Simulation summary

[DFT (PBEsol)] Au2Ag3 (space group R-3m): volume per atom = 16.7 Å³/atom
[WC] Al3CuNb2 (space group R-3m): computed band gap = 0.00 eV
[r2SCAN meta-GGA] AlScBr6 (space group Fm-3m), using the ScGaBr6 cell parameters (remark: doubtful): hole effective mass (harmonic mean over directions) = 1.069 m₀
[DFT (PBEsol)] NiCo2Fe4Mn (space group I4/mmm): total magnetic moment per atom = 2.08 μB/atom
[DFT (PBEsol)] AlRe8Ti3 (space group P3m1), (0001)-plane biaxial strain: -3%: E(ε) − E(0) = 40.88 meV per atom, mean in-plane stress σ∥ (positive = tensile) = -14.46 GPa
[HSE06+D3] Se3S (space group C2), C2 configuration, 0% heteroatomic pairs: energy relative to the P1 ordering = -10.59 meV per atom
[HSE06 hybrid DFT] Bi2LaO4Cl (space group P4/mmm): computed band gap = 2.23 eV [lab value: Bi2LaO4Cl (P21/c): band gap 2.79 eV (powder, optical absorption edge)]
[r2SCAN0] In2AuAgTe4 (space group I-4): computed minimum direct band gap = 1.246 eV
[DFT (PBEsol)] Ga2In3Sc2N7 (space group I4mm), pressure: 2 GPa: volume per atom = 11.3 Å³/atom
[DFT (PBEsol)] Ba3GeO (space group Pm-3m): bulk elastic modulus = 42 GPa
[SevenNet-l3i5 (machine-learned potential)] IrCo3Pt (space group R3m): c44 = 72.60 GPa, Hill-averaged Poisson ratio = 0.334, polycrystalline P-wave velocity = 5.006 km/s, vt (polycrystal) = 2.502 km/s, θD^el = 355.6 K
[DFT-LDA] C6H2F4O2 (space group P2_1/c), pressure: 1.5 GPa: computed band gap = 2.72 eV
[MACE-MPA-0 (machine-learned potential)] Fe3Co2Ni5 (space group P3m1): bulk elastic modulus = 173 GPa
[r2SCAN meta-GGA] Zr2Te (space group Cmcm): longest Zr bond length in the first coordination shell = 3.220 Å
[PBEsol+SOC] Hf2TaZrS8 (space group P3m1): DOS near EF (about ±0.4 eV) = 0.253 states/eV per atom
[PBEsol+DMFT] NiBaCl6 (space group R-3m): largest screened d-shell local moment in the paramagnetic phase = 0.000 Bohr magnetons, max. d-shell μ_inst = 1.169 Bohr magnetons